According to vdW-DF, orthorhombic BiCl3 (space group Pmmn, No. 59) has a calculated E_gap of 2.94 eV.
According to DFT-HSE06, orthorhombic BiPb2NbO6 (space group Amm2, No. 38) has a calculated E_gap of 2.56 eV.
At the DFT-r2SCAN level, rhombohedral In3GaBSb5 (space group R3m, No. 160) (-2% axial strain in the [0001] direction) shows a calculated E_gap of 0.00 eV.
According to PBE0, C6H4BrNO3 (space group P21/c) has a calculated E_gap of 3.16 eV.
According to LC-ωPBE, monoclinic SiSSe (space group P21/c, No. 14) (+1% axial strain in the [001] direction) has a calculated E_gap of 8.90 eV.
According to DFT-PBEsol, tetragonal CrAl4 (space group I4/m, No. 87) (alternating spin-up and spin-down (001) planes) has a calculated E_gap of 0.00 eV.
At the evGW0@r2SCAN level, Ba3Sc2Bi4 (space group C2/m) (+1.5% biaxial strain in the (100) plane, other dimensions held) (remark: doubtful: the step to a band edge, which was taken from another method's bands, may not hold here) shows a calculated E_gap of 1.17 eV.
According to DFT-PBEsol, orthorhombic Sb2O3 (space group Pccn, No. 56) (-2.25% uniaxial deformation along [001], cell otherwise fixed) has a calculated E_gap of 1.77 eV. Experiment gives unstrained Sb2O3 (Pccn) a band gap of 3.32 eV (powder, UV-Vis diffuse reflectance).